Simulation summary

formula	symmetry	case	theory	remark	result	lab value
BiSb3	R3m	-	PBEsol	-	volume 31.1 Å³/atom	-
niobium pentoxide	Pmmn	-	PET-OMat-S (machine-learned potential)	-	volume 14.7 Å³/atom	Nb2O5 (C2/c): volume = 11.91 Å³/atom (diffraction)
NbMoS2Se2	P3m1	neutral antisite sulfur on the molybdenum sublattice (SMo), 24-atom cell	r²SCAN+D3(BJ)	doubtful	density of states within about 0.4 eV of the Fermi level 0.534 states/eV per atom	-
β-Y2Si2O7	C2/m	(110) surface, 16.3 Å film	PBE	-	ionization energy 6.31 eV	-
VCoSi	Pnma	-	PBE	-	volume 12.0 Å³/atom	volume = 12.23 Å³/atom (293 K, diffraction)
CdIn	P4/nmm	(110) surface, 6.7 Å film	PBE+D3	-	work function 4.07 eV	-
TiGeO4 (001) surface	P-421m	5.9 Å film	r2SCAN	-	ionization energy 8.31 eV	-
Al3In	I4/mmm	-	PET-MAD-S 1.6 (machine-learned potential)	-	volume 18.3 Å³/atom	-
Hf2P2S	P-3m1	-	PET-OMat-S (machine-learned potential)	-	energy of formation -0.82 eV/atom	-
cubic BaSi2	P4132	Sb substituting for Si, 1 in 16	MACE-MPA-0 (machine-learned potential)	-	substitution energy -0.04 eV	-
W3MoSe5Te3	P3m1	neutral tellurium vacancy (VTe) (site 1 of 3), 36-atom cell	rev-vdW-DF2	-	mean outward shift of the defect site's first shell of neighbours -0.201 Å; largest shift of a host atom 0.238 Å	-
strontium lanthanum gallate (100) surface	I4mm	5.8 Å film	PBEsol	-	mean distance to the nearest neighbour 2.076 Å; distance between the film's outermost nuclei 4.152 Å; shortest distance between two atoms 1.894 Å	-
TaVO5 (010) surface	P21/m	9.3 Å film	HSE06	-	computed band gap 2.62 eV	-
Na2BrCl	P4/mmm	-	PBE+D3(BJ)	-	computed band gap 4.48 eV	-
Si4CGe3	R3m	neutral antisite germanium on the silicon sublattice (GeSi) (site 3 of 4), 32-atom cell, from the pure elements	SevenNet-l3i5 (machine-learned potential)	-	defect formation energy 0.36 eV	-
TiVC2 (110) surface	P4/mmm	6.3 Å film	r2SCAN	-	surface energy 1.44 J/m2	-